Simulation summary

According to PET-OMat-S (machine-learned potential), CdTlAsSe (space group R3m) (remark: without LO-TO splitting) has a highest optical phonon frequency at Γ of 177 cm⁻¹. According to r2SCAN, rutile TaO2 (space group P42/mnm) (remark: doubtful; without LO-TO splitting) has a highest optical phonon frequency at Γ of 707 cm⁻¹. At the SevenNet-0 (machine-learned potential) level, IrAsTe (space group Pmn21) (remark: without LO-TO splitting) shows a highest optical phonon frequency at Γ of 210 cm⁻¹. At the GFN1-xTB (tight binding) level, rhombohedral WS2 ([11-20], [1-100] shear strain component = +1.2%) (remark: without LO-TO splitting) shows a highest optical phonon frequency at Γ of 445 cm⁻¹. When WS2 (P63/mmc) is measured, the highest zone-centre phonon is 438 cm⁻¹ (at 300 K, by infrared reflectance, on a pressed pellet). According to r2SCAN, Pt3Ag2Cu intermetallic (space group P-3m1) (remark: without LO-TO splitting) has a highest optical phonon frequency at Γ of 236 cm⁻¹. At the PBEsol level, the potassium silver yttrium chloride KAg2YCl6 (space group R-3) (at the lattice parameters of KAg2BiCl6) (remark: without LO-TO splitting) shows a highest optical phonon frequency at Γ of 247 cm⁻¹. At the PBEsol level, La2InCd (space group P4/mmm) (remark: without LO-TO splitting) shows a highest optical phonon frequency at Γ of 104 cm⁻¹. At the HSEsol+SOC level, the iridium silicide IrSi (space group P4/nmm) (remark: without LO-TO splitting) shows a highest optical phonon frequency at Γ of 408 cm⁻¹. According to r2SCAN+D3(BJ), the zirconium tin telluride ZrSn3Te8 (space group R-3m) (remark: without LO-TO splitting) has a highest optical phonon frequency at Γ of 195 cm⁻¹. At the PBEsol level, Au4CuSn3 intermetallic (space group Pmm2) (remark: without LO-TO splitting) shows a highest optical phonon frequency at Γ of 181 cm⁻¹. According to rev-vdW-DF2, 1T-HfSe2 (space group P-3m1) (-0.5% uniaxial strain along [11-20]) (remark: without LO-TO splitting) has a highest optical phonon frequency at Γ of 216 cm⁻¹. According to LDA, L12 NbRu3 (space group Pm-3m) (ε_[001] = +1%, uniaxial) (remark: without LO-TO splitting) has a highest optical phonon frequency at Γ of 213 cm⁻¹. According to LDA, C49 ZrSi2 (remark: without LO-TO splitting) has a highest optical phonon frequency at Γ of 450 cm⁻¹. According to r2SCAN, the silver copper scandium selenide AgCuSc2Se4 (space group I-4) (4 GPa) (remark: without LO-TO splitting) has a highest optical phonon frequency at Γ of 313 cm⁻¹. At the SevenNet-l3i5 (machine-learned potential) level, the yttrium gallium oxide Y3GaO6 (space group Cmc21) (4 GPa) (remark: without LO-TO splitting) shows a highest optical phonon frequency at Γ of 650 cm⁻¹. According to MEAM (force field), PtNi3 (space group R-3m) (remark: without LO-TO splitting) has a highest optical phonon frequency at Γ of 283 cm⁻¹.